Task: estimate the vdW-DF3-opt2 result for Janus PtSeS (P3m1).
Answer: theoretical band gap 0.0 eV

Task: estimate the DFT-HSE06 result for HfTl2F6 (Fm-3m).
Answer: theoretical band gap 6.0 eV

Q: What does HSEsol give for BiSr3O3Br3 (R3m)?
A: The theoretical band gap is 5.2 eV.

Task: estimate the DFT-HSE06 result for Na2MnRuO4 (P2/m).
Answer: theoretical band gap 1.7 eV

Q: What does an optimally tuned hybrid with spin-orbit coupling give for GaNaF4 (I4_1/a)?
A: The theoretical band gap is 11.5 eV.

Q: What does r2SCAN+U give for FeSmSrO4 (Aem2) (remark: 4f levels left out)?
A: The theoretical band gap is 2.6 eV.

Q: What does DFT-r2SCAN give for Hg2Pd3Na3 (I-42d)?
A: The theoretical band gap is 0.0 eV.

Task: estimate the r2SCANh result for TaInBa2O6 (Fm-3m).
Answer: theoretical band gap 5.7 eV

Q: What does DFT-HSE06 give for PtCaF4 (I4/mcm)?
A: The theoretical band gap is 3.9 eV.

In the lab, AlMnGe (P4/nmm) shows a band gap of 0 eV (metallic, no gap).
Q: What does DFT-r2SCAN give for AlMnGe (I4/mmm)?
A: The theoretical band gap is 0.0 eV.

Task: estimate the DFT-HSE06 result for Tl2Hg4Rh3 (I4/mcm).
Answer: theoretical band gap 0.0 eV

Task: estimate the DD-r2SCANH with spin-orbit coupling result for AuBa2O2Br (R-3m).
Answer: theoretical band gap 4.4 eV

Q: What does DFT-HSE06 give for NbK2HO3 (I4mm)?
A: The theoretical band gap is 2.8 eV.

Task: estimate the r2SCAN+rVV10 result for Ni3Sb2S2 (C2/m).
Answer: theoretical band gap 0.0 eV

Q: What does DFT-PBE give for PdMnAs (F-43m)?
A: The theoretical band gap is 0.0 eV.

Q: What does DFT-r2SCAN give for NaTaO5Te (C2/m)?
A: The theoretical band gap is 3.1 eV.